First-principles data

formula & symmetry & system & theory & volume per atom [A^3/atom] & experiment \\
\hline
ZrZn$_{6}$ intermetallic & Fm$\bar{3}$m, No. 225 & - & MS-PBEl & 18 & - \\
MgLa$_{2}$Y intermetallic & P4mm, No. 99 & under biaxial strain of -0.8% in the (001) plane & GGA-PBEsol & 31 & - \\
ordered Ga$_{0.5}$Al$_{0.5}$BP$_{2}$ & Amm2, No. 38 & under biaxial strain of -3% in the (001) plane & PBEsol+D3(BJ) & 15 & - \\
PbPo & F$\bar{4}$3m, No. 216 & - & r2SCANh & 51 & PbPo (Fm-3m): volume 35.77 Å³/atom (diffraction) \\
CdGeAs$_{2}$ & P$\bar{4}$m2, No. 115 & - & LAK & 27 & - \\
aluminum antimonide (AlSb) & P6$_{3}$/mmc, No. 194 & - & r²SCAN & 23 & AlSb (F-43m): volume 28.86 Å³/atom (diffraction) \\
Sn2PbSi & C2 & - & PET-MAD-S 1.6 (machine-learned potential) & 32 & - \\
Ru2CuAl3 & P3m1 & - & HSE06 & 14 & - \\
Y$_{2}$SbO$_{2}$ & I4/mmm, No. 139 & - & HSE06 & 20 & - \\
CaGeO$_{3}$ & R$\bar{3}$, No. 148 & - & GGA-PBEsol & 12 & CaGeO3 (Pnma): volume 10.32 Å³/atom (diffraction) \\
In$_{2}$Ge$_{2}$O$_{7}$ & C2/m, No. 12 & P = 12 GPa & r²SCAN & 12 & In2Ge2O7 (C2/m) at ambient pressure: volume 12.73 Å³/atom (300 K, diffraction) \\
Ga$_{2}$NP & P$\bar{4}$m2, No. 115 & - & HSE06 & 15 & - \\
monoclinic Be1 Hg1 Mg2 Te6 Zn2 & C2, monoclinic & - & GGA-PBEsol & 29 & - \\
Y$_{2}$CN$_{2}$O$_{2}$ & P$\bar{3}$m1, No. 164 & under biaxial strain of -1.5% in the (0001) plane & GGA-PBEsol & 13 & - \\
Pd$_{3}$In intermetallic & Pm$\bar{3}$m, No. 221 & -1.6% [110] uniaxial strain & mBEEF & 16 & - \\
scandium indium sulfide (ScInS$_{2}$) & R3m, No. 160 & under biaxial strain of -3.6% in the (0001) plane & PET-OMAD-S (machine-learned potential) & 20 & - \\
HfGe2TiO8 & Imm2 & - & GGA-PBEsol & 10 & - \\
rocksalt ZrN & - & -2.4% [001] uniaxial strain & HSE06 & 12 & unstrained ZrN (Fm-3m): volume 11.99 Å³/atom (diffraction) \\
CaMnC$_{2}$O$_{6}$ & R$\bar{3}$, No. 148 & - & PET-OMat-S (machine-learned potential) & 12 & - \\
indium gallium aluminum antimonide (InGa$_{2}$Al$_{3}$Sb$_{6}$) & P3m1, No. 156 & under biaxial strain of -2% in the (11$\bar{2}$0) plane & AM05 & 29 & - \\
Al$_{2}$BP$_{3}$ & P3m1, No. 156 & under biaxial strain of -1.5% in the (0001) plane & SevenNet-l3i5 (machine-learned potential) & 17 & - \\
potassium calcium chloride (K$_{2}$CaCl$_{4}$) & C2/m, No. 12 & under biaxial strain of +1% in the (010) plane & GGA-PBEsol & 29 & - \\
Sr$_{2}$CaZn$_{3}$ intermetallic & P4/mmm, No. 123 & - & SevenNet-0 (machine-learned potential) & 28 & - \\
Ge4SSeTe2 & R-3m & - & B3LYP+SOC & 26 & - \\
lead titanium tin oxide (PbTi$_{2}$SnO$_{6}$) & Amm2, No. 38 & - & SevenNet-0 (machine-learned potential) & 14 & - \\
PdAg$_{5}$ intermetallic & Cmmm, No. 65 & under biaxial strain of +2.4% in the (100) plane & EAM (force field) & 17 & - \\
monoclinic Ac1 As4 K2 La1 Li4 & C2/m, monoclinic & - & HSE06 & 25 & - \\
Ge3Si6C & Cm & +1.5% uniaxial strain along [001] & r²SCAN & 19 & - \\
Rh & I4/mmm, No. 139 & - & WC & 14 & Rh (Fm-3m): volume 13.75 Å³/atom (diffraction) \\
Cs$_{2}$RbAsF$_{6}$ & Fm$\bar{3}$m, No. 225 & - & r²SCAN & 21 & - \\
Cd$_{6}$TeSe$_{5}$ & Cm, No. 8 & - & bond-order (force field) & 29 & - \\
ordered Cd$_{0.6}$Zn$_{0.4}$Se$_{0.8}$Te$_{0.2}$ & Cm, No. 8 & P = 4 GPa & HISS & 26 & - \\